* monoclinic KAu3S2 (potassium gold sulfide) in C2/m, No. 12, cell parameters taken from RbAu3S2: PBE mean nearest-neighbour distance 2.503 Å, avg. NN distance at the K site (12 neighbors) 3.724 Å
* hexagonal MoP: BLYP mean atomic volume 15 Å³ per atom [expt.: volume = 14.35 Å³/atom (diffraction)]
* trigonal B8NAs4Sb3 in P3m1, No. 156: PBEsol formation energy from the elements 0.3 eV/atom
* orthorhombic Pd3Nb2Se8 (palladium niobium selenide) in Pbam, No. 55: HSE06@PBE computed Eg (direct) 1.198 eV
* orthorhombic ordered Sn2.25Si0.75O4 in C222, No. 21, (001) plane strained biaxially by -1.5%: r2SCAN+rVV10 conduction-band effective mass 0.47 mₑ
* 4H-SiC, +1.6% [1-100] uniaxial strain: PBEsol mean atomic volume 10 Å³ per atom [expt.: unstrained SiC (R3m): volume = 10.33 Å³/atom (diffraction)]
* CsCl-type LaZn in Pm-3m: PBE volumetric mass density 6.367 g/cm3, mean nearest-neighbour distance 3.259 Å, cell length a 3.763 Å, avg. NN distance at the La site (8 neighbors) 3.259 Å [expt.: a = 3.76 Å (B2)]
* orthorhombic ordered Si0.5Sn0.5 in Pmma, No. 51: LDA (remark: without LO-TO splitting) ω_max(Γ) 409 cm^-1